Simulation summary

Formula & Method & Volume [Å3/atom] & measured \\
\hline
B2 HfRu & DFT-PBEsol & 16.5 & volume 16.90 Å³/atom (diffraction) \\